Computed values

Crystal; Space group; Case; Theory; Mean atomic volume [Å3/atom]; measured
TlLuF6; R-3, #148; -; r2SCAN; 17; -
AgIrO3; Fd-3m, #227; -; r2SCAN; 13; -
C3H2S3; P1, #1; -; rev-vdW-DF2; 16; -
YPdGa2; Cmcm, #63; -; PBEsol; 18; -
RbAu4In4; I4/m, #87; -; r2SCAN+rVV10; 26; -
ScCrO2(OH)2; Fdd2; -; HSE06; 9; -
dirubidium trisulfide; Cmc2_1, #36; -; r2SCAN+rVV10; 29; volume 30.28 Å³/atom (diffraction)
Na3Pt10Si5; R32, #155; -; r2SCAN; 17; -
antimony telluride iodide; C2/m, #12; -; r2SCAN+rVV10; 36; volume 34.63 Å³/atom (diffraction)
barium fluorozirconate; Fm-3m, #225; -; HSE06; 25; BaZrF6 (Cmme): volume 15.02 Å³/atom (293 K, diffraction)
LiMnIO6; P312; -; r2SCAN; 11; -
NaPS3; P2_1/m, #11; -; PBE; 25; -
cobalt(II) orthovanadate; C2/m, #12; -; r2SCAN+U; 11; Co3V2O8 (Cmce): volume 11.07 Å³/atom (diffraction)
LiCoVSiO6; C2, #5; -; r2SCAN+U; 11; -
scheelite-type europium(II) molybdate; -; -; r2SCAN; 14; -
Li3GaP2; Cmce, #64; -; r2SCANh; 16; -
InMo4O6; P4/mbm, #127; -; r2SCAN; 12; -
niobium subcarbide; P-3m1, #164; -; r2SCAN+rVV10; 14; -
CsAgSe; I4/mmm, #139; -; HSE06; 46; -
Hf2ZrTe2S4; P-3m1, #164; -; r2SCAN+rVV10; 25; -
yttrium monohydride; P-3m1, #164; -; PBE; 17; -
FrSb3F10; C2/m; -; r2SCAN; 20; -
Sr2Bi2O3Se2; C2; -; r2SCAN; 22; -
ScTa3C4; Pm-3m, #221; -; r2SCAN; 11; -
Ag3SbS4; P-43m, #215; -; r2SCAN; 24; -
cubic caesium silver bismuth iodide; -; -; r2SCAN+rVV10; 43; -
Y2FeIr3; R-3m; -; r2SCAN; 18; -
ordered Mg0.5Cd0.5Pd; P4/mmm, #123; -; r2SCAN; 16; -
ordered Ba0.5Ca0.5Cl2; P2/c, #13; -; r2SCAN+rVV10; 30; -
NaAgSe; Fddd, #70; no spin; r2SCAN+rVV10; 26; -
LaRh4Pb12; Im-3, #204; -; r2SCAN; 27; -
BaEr2NiO5; Immm, #71; -; r2SCAN+U; 13; volume 13.47 Å³/atom (294 K, diffraction)